We ran PET-MAD-S 1.6+D3(BJ) (machine-learned potential) on GeSSe (P3m1) and found that its average volume per atom is 21.2 A^3/atom. When Ta$_4$WC$_5$ (R-3m) ((0001) in-plane biaxial strain of -0.75%) is calculated with DFT-PBE, the average volume per atom is 11.0 A^3/atom. When NiAs-type ScTe ((0001) in-plane biaxial strain of +3%) is calculated with PET-OMat-S (machine-learned potential), the average volume per atom is 26.7 A^3/atom. When Ni$_3$Cu$_3$Sn$_2$ (Pmm2) ((001) in-plane biaxial strain of -1.2%) is calculated with PET-OMat-S (machine-learned potential), the average volume per atom is 13.5 A^3/atom. We ran PET-OMat-S (machine-learned potential) on PdNiSi$_2$ (Pmc2$_1$) and found that its average volume per atom is 13.5 A^3/atom. When GeSi$_2$C$_3$ (P3m1) is calculated with PET-OMat-S (machine-learned potential), the average volume per atom is 11.0 A^3/atom. As measured, unstrained Zr2Ni (I4/mcm) has a volume of 18.32 Å³/atom (diffraction). When C16 Zr$_2$Ni (I4/mcm) ((100) in-plane biaxial strain of +1.5%) is calculated with DFT-r2SCAN, the average volume per atom is 18.5 A^3/atom. We ran PET-OMat-S (machine-learned potential) on MnFeCo$_2$ (I-4m2) (remark: not the ground state) and found that its average volume per atom is 10.9 A^3/atom. When TaNbO5 (Pm) (+1% uniaxial strain along [001]) is calculated with PET-OMat-S (machine-learned potential), the average volume per atom is 14.3 A^3/atom. Experiment gives SiC (R3m) a volume of 10.36 Å³/atom (diffraction). When SiC (P6$_3$/mmc) is calculated with DFT (LDA), the average volume per atom is 16.3 A^3/atom. When Zn$_2$CdPb (F-43m) is calculated with DFT-r2SCAN (remark: doubtful), the average volume per atom is 21.7 A^3/atom. When MgPb (Pmma) (+3% biaxial strain in the (001) plane) is calculated with revPBE, the average volume per atom is 27.9 A^3/atom. In the lab, unstrained FeF3 (R-3c) shows a volume of 12.98 Å³/atom (diffraction). When rhombohedral FeF$_3$ ((0001) in-plane biaxial strain of +3%) is calculated with DFT-PBE (remark: doubtful), the average volume per atom is 14.9 A^3/atom. When ZrPtS$_4$ (P2/m) is calculated with PET-OMAD-S+D3(BJ) (machine-learned potential), the average volume per atom is 18.4 A^3/atom. Experiment gives Si2N2O (Cmc21) at ambient pressure a volume of 11.81 Å³/atom (diffraction). We ran PET-MAD-S 1.6 (machine-learned potential) on sinoite (Si$_2$N$_2$O) (at 10 GPa) and found that its average volume per atom is 10.8 A^3/atom. In the lab, AlAs (F-43m) shows a volume of 22.67 Å³/atom (diffraction). We ran GFN1-xTB (tight binding) on zinc-blende AlAs and found that its average volume per atom is 21.7 A^3/atom. We ran PBE+D3(BJ) on InGa$_3$Se$_3$S (P3m1) and found that its average volume per atom is 24.8 A^3/atom. When TiIrPd$_2$Si$_4$ (Pm) ((001) in-plane biaxial strain of +2%) is calculated with DFT-PBEsol, the average volume per atom is 14.3 A^3/atom. We ran MACE-MPA-0 (machine-learned potential) on TiVO$_4$ (Cm) and found that its average volume per atom is 12.2 A^3/atom. We ran DFT (LDA) on Fe$_2$PtNi (Pmmm) and found that its average volume per atom is 11.8 A^3/atom. When BiAlO$_3$ (R3m) is calculated with MACE-MPA-0+D3(BJ) (machine-learned potential), the average volume per atom is 11.4 A^3/atom. When KTlAl$_2$F$_8$ (Cmmm) ((001) in-plane biaxial strain of +2%) is calculated with PET-OMat-S (machine-learned potential), the average volume per atom is 14.7 A^3/atom. We ran DFT-PBEsol on Ta3Nb3V2N8 (P3m1) and found that its average volume per atom is 10.1 A^3/atom. We ran DFT-PBE on W$_2$TeO$_9$ (Cmmm) ([100] axis strained uniaxially by -2.4%) and found that its average volume per atom is 14.9 A^3/atom.